Task: estimate the r2SCAN shifted to the HSE06 gap result for CdUTiO6 (space group P-31c).
Answer: long-wavelength index of refraction 2.18, electronic contribution to the dielectric constant 4.76, index of refraction n for 589 nm light 2.25, long-wavelength Δn 0.250, refractive-index anisotropy at 589 nm 0.280 and Abbe number (νd) 23

Q: What does r2SCAN shifted to the HSE06 gap give for orthorhombic WCaBa₂N₄ (space group Pmmn, #59)?
A: The long-wavelength index of refraction is 2.31, the electronic contribution to the dielectric constant is 5.33, the index of refraction n for 589 nm light is 2.43, the long-wavelength Δn is 0.029, the refractive-index anisotropy at 589 nm is 0.034 and the direct absorption onset at α = 1 μm⁻¹ is 3.22 eV.

Task: estimate the r2SCAN+rVV10 shifted to the HSE06 gap result for orthorhombic Ag₂TeSe₂S (space group Cmc2₁, #36).
Answer: long-wavelength index of refraction 2.78, electronic contribution to the dielectric constant 7.73, index of refraction n for 589 nm light 3.35, long-wavelength Δn 0.323, refractive-index anisotropy at 589 nm 0.660 and direct absorption onset at α = 1 μm⁻¹ 2.19 eV

Q: What does r2SCAN shifted to the HSE06 gap give for orthorhombic YRbF₄ (space group Cmcm, #63)?
A: The long-wavelength index of refraction is 1.40, the electronic contribution to the dielectric constant is 1.96, the index of refraction n for 589 nm light is 1.41, the long-wavelength Δn is 0.023, the refractive-index anisotropy at 589 nm is 0.024 and the Abbe number (νd) is 94.

Task: estimate the r2SCAN+rVV10 shifted to the HSE06 gap result for orthorhombic NpHgSr₂S₅ (space group Cmc2₁, #36).
Answer: long-wavelength index of refraction 2.45, electronic contribution to the dielectric constant 5.99, index of refraction n for 589 nm light 2.64, long-wavelength Δn 0.068, refractive-index anisotropy at 589 nm 0.116 and direct absorption onset at α = 1 μm⁻¹ 2.36 eV

Task: estimate the r2SCAN shifted to the HSE06 gap result for monoclinic Np₃Cs₄Si₄O₁₇ (space group C2/m, #12).
Answer: long-wavelength index of refraction 2.16, electronic contribution to the dielectric constant 4.67, index of refraction n for 589 nm light 1.84, long-wavelength Δn 0.976, refractive-index anisotropy at 589 nm 0.148 and direct absorption onset at α = 1 μm⁻¹ 0.92 eV

Q: What does r2SCAN+U+rVV10 shifted to the HSE06 gap give for Cs2FeSnBr6 (space group Immm)?
A: The long-wavelength index of refraction is 2.08, the electronic contribution to the dielectric constant is 4.32, the index of refraction n for 589 nm light is 2.23, the direct absorption onset at α = 1 μm⁻¹ is 2.75 eV, the computed onset energy in excess of the band gap Eg is 0.12 eV and the direct absorption onset at α = 10 μm⁻¹ is 2.96 eV.

Task: estimate the r2SCAN+rVV10 shifted to the HSE06 gap result for monoclinic Bi₂Te₃ (space group C2/m, #12).
Answer: long-wavelength index of refraction 4.88, electronic contribution to the dielectric constant 23.8, index of refraction n for 589 nm light 5.69, long-wavelength Δn 0.461, refractive-index anisotropy at 589 nm 3.371 and direct absorption onset at α = 1 μm⁻¹ 0.89 eV
In the lab, Bi2Te3 (R-3m) shows a refractive index of 9.2 (single crystal, at 11000 nm, 118 K, infrared) and an electronic permittivity of 85 (single crystal, in the basal plane, infrared optics).

Task: estimate the r2SCAN shifted to the HSE06 gap result for monoclinic ZrNa₂Se₃ (space group C2/m, #12).
Answer: long-wavelength index of refraction 2.59, electronic contribution to the dielectric constant 6.69, index of refraction n for 589 nm light 2.98, long-wavelength Δn 0.186, refractive-index anisotropy at 589 nm 0.363 and direct absorption onset at α = 1 μm⁻¹ 2.55 eV

Q: What does r2SCAN+U shifted to the HSE06 gap give for rhombohedral Mn₃Mg₂O₈ (space group R3m, #160)?
A: The long-wavelength index of refraction is 2.20, the electronic contribution to the dielectric constant is 4.84, the index of refraction n for 589 nm light is 2.31, the long-wavelength Δn is 0.194, the refractive-index anisotropy at 589 nm is 0.226 and the Abbe number (νd) is 15.

Task: estimate the r2SCAN+rVV10 shifted to the HSE06 gap result for monoclinic C₈H₂₄Cl₂N₄ (space group P2₁/c, #14).
Answer: long-wavelength index of refraction 1.59, electronic contribution to the dielectric constant 2.53, index of refraction n for 589 nm light 1.61, long-wavelength Δn 0.016, refractive-index anisotropy at 589 nm 0.017 and Abbe number (νd) 61

Q: What does r2SCAN shifted to the HSE06 gap give for monoclinic CuTbS₂ (space group P2₁/c, #14)?
A: The long-wavelength index of refraction is 2.79, the electronic contribution to the dielectric constant is 7.79, the index of refraction n for 589 nm light is 3.10, the long-wavelength Δn is 0.092, the refractive-index anisotropy at 589 nm is 0.172 and the direct absorption onset at α = 1 μm⁻¹ is 2.24 eV.

Q: What does r2SCAN shifted to the HSE06 gap give for trigonal TiPdTeO₆ (space group P3̄1c, #163)?
A: The long-wavelength index of refraction is 2.27, the electronic contribution to the dielectric constant is 5.15, the index of refraction n for 589 nm light is 2.40, the long-wavelength Δn is 0.077, the refractive-index anisotropy at 589 nm is 0.063 and the Abbe number (νd) is 11.

Task: estimate the r2SCAN+U shifted to the HSE06 gap result for monoclinic Co₂K₃F₇ (space group C2, #5).
Answer: long-wavelength index of refraction 1.47, electronic contribution to the dielectric constant 2.17, index of refraction n for 589 nm light 1.48, long-wavelength Δn 0.002, refractive-index anisotropy at 589 nm 0.002 and Abbe number (νd) 78

Q: What does r2SCAN shifted to the HSE06 gap give for monoclinic PIO₄ (space group C2/c, #15)?
A: The long-wavelength index of refraction is 1.95, the electronic contribution to the dielectric constant is 3.82, the index of refraction n for 589 nm light is 2.01, the long-wavelength Δn is 0.431, the refractive-index anisotropy at 589 nm is 0.478 and the Abbe number (νd) is 25.

Task: estimate the r2SCAN+U shifted to the HSE06 gap result for monoclinic MnTlF₄ (space group C2/c, #15).
Answer: long-wavelength index of refraction 1.76, electronic contribution to the dielectric constant 3.11, index of refraction n for 589 nm light 1.81, long-wavelength Δn 0.022, refractive-index anisotropy at 589 nm 0.040 and Abbe number (νd) 22

Task: estimate the r2SCAN+rVV10 shifted to the HSE06 gap result for triclinic (H₃O)₂MgZr₂(SO₄)₆·2H₂O (space group P1, #1).
Answer: long-wavelength index of refraction 1.62, electronic contribution to the dielectric constant 2.62, index of refraction n for 589 nm light 1.63, long-wavelength Δn 0.040, refractive-index anisotropy at 589 nm 0.042 and Abbe number (νd) 56

Task: estimate the r2SCAN shifted to the HSE06 gap result for NaLuS2 (space group R-3m).
Answer: long-wavelength index of refraction 2.22, electronic contribution to the dielectric constant 4.92, index of refraction n for 589 nm light 2.31, long-wavelength Δn 0.111, refractive-index anisotropy at 589 nm 0.136 and Abbe number (νd) 18

Q: What does r2SCAN+rVV10 shifted to the HSE06 gap give for monoclinic OsIBr₃ (space group Cc, #9)?
A: The long-wavelength index of refraction is 3.42, the electronic contribution to the dielectric constant is 11.7, the index of refraction n for 589 nm light is 2.12, the long-wavelength Δn is 0.994, the refractive-index anisotropy at 589 nm is 1.500 and the direct absorption onset at α = 1 μm⁻¹ is 0.99 eV.

Q: What does r2SCAN+rVV10 shifted to the HSE06 gap give for trigonal PtCuRbCl₆ (space group P312, #149)?
A: The long-wavelength index of refraction is 2.15, the electronic contribution to the dielectric constant is 4.63, the index of refraction n for 589 nm light is 1.98, the long-wavelength Δn is 0.378, the refractive-index anisotropy at 589 nm is 0.137 and the direct absorption onset at α = 1 μm⁻¹ is 1.48 eV.

Task: estimate the r2SCAN+rVV10 shifted to the HSE06 gap result for monoclinic TiLaRbS₄ (space group P2₁/m, #11).
Answer: long-wavelength index of refraction 2.26, electronic contribution to the dielectric constant 5.12, index of refraction n for 589 nm light 2.41, long-wavelength Δn 0.129, refractive-index anisotropy at 589 nm 0.165 and Abbe number (νd) 11

Task: estimate the r2SCAN shifted to the HSE06 gap result for monoclinic ScMg₂LiSe₄ (space group P2/m, #10).
Answer: long-wavelength index of refraction 2.55, electronic contribution to the dielectric constant 6.50, index of refraction n for 589 nm light 2.78, long-wavelength Δn 0.109, refractive-index anisotropy at 589 nm 0.158 and direct absorption onset at α = 1 μm⁻¹ 2.24 eV

Q: What does r2SCAN shifted to the HSE06 gap give for monoclinic TaTi₂YO₈ (space group C2/m, #12)?
A: The long-wavelength index of refraction is 2.19, the electronic contribution to the dielectric constant is 4.78, the index of refraction n for 589 nm light is 2.26, the long-wavelength Δn is 0.184, the refractive-index anisotropy at 589 nm is 0.199 and the Abbe number (νd) is 24.

Q: What does r2SCAN+U shifted to the HSE06 gap give for Li2MnWO6 (space group R3)?
A: The long-wavelength index of refraction is 2.50, the electronic contribution to the dielectric constant is 6.25, the index of refraction n for 589 nm light is 2.70, the long-wavelength Δn is 0.067, the refractive-index anisotropy at 589 nm is 0.100 and the Abbe number (νd) is 8.3.

Q: What does r2SCAN shifted to the HSE06 gap give for trechmannite AgAsS₂?
A: The long-wavelength index of refraction is 2.75, the electronic contribution to the dielectric constant is 7.57, the index of refraction n for 589 nm light is 3.03, the long-wavelength Δn is 0.341, the refractive-index anisotropy at 589 nm is 0.439 and the direct absorption onset at α = 1 μm⁻¹ is 2.49 eV.
In experiments on AgAsS2 (R-3), the refractive index is 2.6 (trechmannite, at 671 nm, lithium light) and the size of the birefringence is 0.05 (trechmannite, at 589 nm).

Q: What does r2SCAN+rVV10 shifted to the HSE06 gap give for Cs2Te2 (space group Pbam)?
A: The long-wavelength index of refraction is 2.27, the electronic contribution to the dielectric constant is 5.17, the index of refraction n for 589 nm light is 2.69, the long-wavelength Δn is 0.416, the refractive-index anisotropy at 589 nm is 0.934 and the direct absorption onset at α = 1 μm⁻¹ is 2.24 eV.

Task: estimate the r2SCAN+rVV10 shifted to the HSE06 gap result for rhombohedral PuLi₂RbI₆ (space group R3, #146).
Answer: long-wavelength index of refraction 1.89, electronic contribution to the dielectric constant 3.57, index of refraction n for 589 nm light 1.94, long-wavelength Δn 0.009, refractive-index anisotropy at 589 nm 0.009 and Abbe number (νd) 23

Q: What does r2SCAN+rVV10 shifted to the HSE06 gap give for tetragonal MnLa₂RaS₅ (space group I4/mcm, #140)?
A: The long-wavelength index of refraction is 2.53, the electronic contribution to the dielectric constant is 6.38, the index of refraction n for 589 nm light is 2.72, the long-wavelength Δn is 0.016, the refractive-index anisotropy at 589 nm is 0.035 and the direct absorption onset at α = 1 μm⁻¹ is 2.51 eV.

Q: What does r2SCAN shifted to the HSE06 gap give for rhombohedral ScGdO₃ (space group R3̄, #148)?
A: The long-wavelength index of refraction is 1.99, the electronic contribution to the dielectric constant is 3.97, the index of refraction n for 589 nm light is 2.03, the long-wavelength Δn is 0.049, the refractive-index anisotropy at 589 nm is 0.052 and the Abbe number (νd) is 41.
Measurements on ScGdO3 (Pnma) find a refractive index of 2.17 (film, ellipsometry at 400 nm).

Task: estimate the r2SCAN shifted to the HSE06 gap result for monoclinic RuAsTe (space group P2₁/c, #14).
Answer: long-wavelength index of refraction 4.01, electronic contribution to the dielectric constant 16.1, index of refraction n for 589 nm light 5.04, long-wavelength Δn 0.344, refractive-index anisotropy at 589 nm 0.491 and direct absorption onset at α = 1 μm⁻¹ 1.87 eV

Q: What does r2SCAN shifted to the HSE06 gap give for Nb2Rh2GaBi (space group I-42d)?
A: The long-wavelength index of refraction is 4.54, the electronic contribution to the dielectric constant is 20.6, the index of refraction n for 589 nm light is 6.26, the long-wavelength Δn is 0.002, the refractive-index anisotropy at 589 nm is 0.509 and the direct absorption onset at α = 1 μm⁻¹ is 1.36 eV.

Q: What does r2SCAN+rVV10 shifted to the HSE06 gap give for orthorhombic PuI₂Cl (space group Immm, #71)?
A: The long-wavelength index of refraction is 1.93, the electronic contribution to the dielectric constant is 3.74, the index of refraction n for 589 nm light is 1.99, the long-wavelength Δn is 0.187, the refractive-index anisotropy at 589 nm is 0.227 and the direct absorption onset at α = 1 μm⁻¹ is 3.30 eV.